First-principles data

Compound  Symmetry  lab value  Method  Volume [Å3/atom]
NaSbO3  Imma  NaSbO3 (R-3): volume 12.92 Å³/atom (diffraction)  r2SCAN  11.4